DFT results

InN; GGA-PBEsol; V/N 15.4 Å^3/atom; vs measured: volume 15.39 Å³/atom (diffraction)